r2SCAN meta-GGA predicts that TiCd (space group Pm$\bar{3}$m) has a crystallographic density D$_{x}$ of 7.189 g/cm³, a nearest-neighbor distance averaged over all atoms of 2.886 Å, a cell parameter a of 3.333 Å and a minimum Cd–neighbor distance d$_{min}$ of 2.886 Å.

DFT-LDA predicts that Ta3TiSi8 (space group C222) (+1.2% uniaxial strain along [010]) has a DOS near E$_{F}$ (about ±0.4 eV) of 0.315 states/eV per atom.

DFT (PBEsol) gives CdZn$_{4}$S$_{3}$Se$_{2}$ (space group R3m) a Θ$_{D}$ (elastic) of 283.8 K.

DFT (PBE) gives Er$_{2}$Ni$_{12}$P$_{7}$ (space group P$\bar{6}$) an average volume per atom of 12 A^3/atom.

MACE-MPA-0 (machine-learned potential) predicts that ZnSiO3 (space group R32) (+1.5% uniaxial strain along [11-20]) has an average volume per atom of 9 A^3/atom. In the lab, unstrained ZnSiO3 (C2/c) shows a volume of 11.05 Å³/atom (diffraction).

DFT (PBE) predicts that ordered Sn$_{0.25}$Si$_{0.25}$Ge$_{0.5}$ (space group Cm) (biaxial ε$_{∥}$ = +1%, (001) plane) has a calculated band gap of 0.0 eV.

PET-OMat-S (machine-learned potential) gives SiGe (space group I-4m2) an average volume per atom of 17 A^3/atom.

rSCAN gives KMgSb (space group P4/nmm) (under biaxial strain of -4.5% in the (001) plane, other dimensions fixed) (remark: doubtful) a hole eff. mass (directional harmonic avg.) of 0.502 m0.

DFT-LDA gives Ta$_{2}$VC$_{3}$ (space group Immm) a longest Ta–X distance (X = first-shell neighbor) of 2.200 Å.

rigid-ion Morse (force field) predicts that SrSc2ZrO6 (space group R32) has an average volume per atom of 13 A^3/atom.

PW91 predicts that cubic sodium tungsten bronze (NaWO$_{3}$) has a calculated band gap of 0.0 eV.

DFT (PBE) gives hexagonal lanthanum chloride (biaxial ε$_{∥}$ = +1.2%, (0001) plane) an average volume per atom of 28 A^3/atom.

revPBE gives WZ indium phosphide (uniaxial strain ε = +3% along [0001]) (remark: doubtful: the gap is so narrow that the bands may be inverted) a hole eff. mass (directional harmonic avg.) of 0.072 m0. Experimentally, InP (P63mc) has a hole mass of 0.25 m_e (nanostructure, in the basal plane, magneto-photoluminescence up to 29 T).

DFT (PBEsol) predicts that TaRuO4 (space group P21/c) (remark: doubtful) has a DOS near E$_{F}$ (about ±0.4 eV) of 0.535 states/eV per atom and a spin polarisation in the vicinity of the Fermi level of -30.90 %.

DFT (PBE) gives high tridymite (silica) (biaxial ε$_{∥}$ = +0.8%, (10$\bar{1}$0) plane) (remark: doubtful) a hole eff. mass (directional harmonic avg.) of 1.490 m0.

SCAN predicts that gamma-TaNO (remark: doubtful: it includes the strain energy of another functional's geometry) has a formation energy per atom of -2.1 eV per atom.